Simulation summary

Calculations on hexagonal Rb5SeCl3 [#189] with MACE-MPA-0+D3(BJ) (machine-learned potential) yield a volume of 50.4 Å³ per atom.
With MACE-MPA-0 (machine-learned potential), we obtain for tetragonal Pb2SnTiO6 [#123] a volume of 13.2 Å³ per atom.
Calculations on Al [Fm-3m] with SevenNet-0 (machine-learned potential) yield a volume of 16.5 Å³ per atom. In the lab, it shows a volume of 16.41 Å³/atom (diffraction).
Calculations on monoclinic Y2ScInN4 [#10] (-1.6% (001) biaxial strain) with PET-OMat-S (machine-learned potential) yield a volume of 13.2 Å³ per atom.
Calculations on orthorhombic FeCoPdNi [#47] (-1% uniaxial deformation along [100]) with EAM (force field) yield a volume of 12.3 Å³ per atom.
With PET-OMat-S (machine-learned potential), we obtain for trigonal Sn3Ge5 [#156] (+0.5% (0001) biaxial strain) a volume of 28.8 Å³ per atom.
With MACE-MPA-0 (machine-learned potential), we obtain for rhombohedral cesium germanium chloride [#160] a volume of 35.0 Å³ per atom.
Calculations on LiNO3 [R3m] with DFT (PBE) yield a volume of 12.6 Å³ per atom.
With PET-OMAD-S (machine-learned potential), we obtain for monoclinic Al2B3N4P [#8] a volume of 8.7 Å³ per atom.
With DFT (PBEsol), we obtain for hexagonal molybdenum mononitride [#194] a volume of 9.8 Å³ per atom. When MoN (P63mc) is measured, the volume is 10.01 Å³/atom (diffraction).
Calculations on cubic VGa3 [#223] with MACE-MPA-0 (machine-learned potential) (remark: not the ground state) yield a volume of 15.6 Å³ per atom.
Calculations on monoclinic In4GaPSb4 [#8] (-1% (010) biaxial strain) with DFT (PBE) yield a volume of 32.4 Å³ per atom.